PET-MAD-S 1.6 (machine-learned potential) gives ordered YNbN$_{2}$Se$_{0.5}$S$_{0.5}$ (P3m1) (2 + 2 superlattice) a V/N of 15.3 Å³/atom. DFT (PBEsol) predicts that ordered MnAs$_{0.5}$P$_{0.5}$ (Pmc2$_{1}$) (3 + 3 superlattice) has a V/N of 12.4 Å³/atom. PET-MAD-S 1.6 (machine-learned potential) predicts that AlGaNP (Pc) (2 + 2 superlattice) has a V/N of 15.2 Å³/atom. vdW-DF-cx predicts that MnFe$_{2}$Ni intermetallic (Pmmm) has a V/N of 11.2 Å³/atom. DFT (PBEsol) gives ScInO3 (P63/mmc) a V/N of 12.8 Å³/atom. DFT (PBE) predicts that ordered GaP$_{0.5}$Sb$_{0.5}$ (R3m) has a V/N of 25.3 Å³/atom. SevenNet-l3i5 (machine-learned potential) predicts that ordered Hf$_{1.5}$Zr$_{1.5}$O (P321) (1 + 1 superlattice) has a V/N of 17.9 Å³/atom. DFT (PBE) gives yttrium gallium nitride (Y$_{2}$GaN$_{3}$) (P$\bar{3}$m1) a V/N of 13.1 Å³/atom. DFT (PBEsol) predicts that double perovskite barium manganese tungstate has a V/N of 13.7 Å³/atom. DFT (PBEsol) gives ordered Zr$_{0.5}$Ti$_{0.5}$Si (Pmn2$_{1}$) a V/N of 15.9 Å³/atom. DFT (PBE) gives cubic strontium difluoride a V/N of 16.8 Å³/atom. Experimentally, SrF2 (Fm-3m) has a volume of 16.26 Å³/atom (diffraction). PET-OMAD-S (machine-learned potential) predicts that cubic strontium titanium oxide has a V/N of 11.8 Å³/atom. In experiments on it, the volume is 11.91 Å³/atom (diffraction).